PuBr3·6H2O (P2/c): theory against experiment

Density
- calculated, r²SCAN+rVV10: 3.62 g/cm³
- measured: 3.47 g/cm³ (298 K, X-ray)

Volume
- calculated, r²SCAN+rVV10: 12.33 Å³/atom
- measured: 12.68 Å³/atom (141 K, diffraction)